{"compound": "orthorhombic I", "space_group": "#64", "method": "vdW-DF3-opt2", "computed bandgap [eV]": 0.76, "experiment": "band gap 1.3 eV"}
{"compound": "RbAuI3", "space_group": "C2/m", "system": "on the r2SCAN+rVV10 structure", "method": "HSE06 hybrid DFT", "computed bandgap [eV]": 0.85, "experiment": "band gap 1.11 eV (distorted double perovskite, monoclinic, powder absorption spectroscopy)"}